Computed values

Formula, Space group, Theory, Remark, Result, measured
BiAc4O4Br, "C2/m, no. 12", DFT-r2SCAN, -, computed band gap E_g 0.44 eV, -
LiTaS2, P-6m2, DFT-r2SCAN, -, magnetic moment 0.00 Bohr magnetons per atom, -
Ca3Be4N10, "P4, no. 75", DFT-PBE, -, computed band gap E_g 2.04 eV, -
AuKO2, "Cmcm, no. 63", r²SCAN+rVV10, -, cell volume per atom 16.4 Å^3/atom, AuKO2 (Pmmm): volume = 15.75 Å³/atom (diffraction)
ClOF, "Cc, no. 9", r²SCAN+rVV10, -, magnetic moment 0.00 Bohr magnetons per atom, -
SnRbBr2F, "Cm, no. 8", DFT-HSE06, -, computed minimum direct band gap 2.64 eV; crystal density 3.61 g/cm3; E_hull (compound itself excluded from the hull) 29 meV/atom, -
Na2PuF6, P321, DFT-r2SCAN, the magnetic order is undecided, magnetic moment 0.44 Bohr magnetons per atom, -
Li8V9O40As7, "Pm, no. 6", r²SCAN+U, -, cell volume per atom 11.4 Å^3/atom, -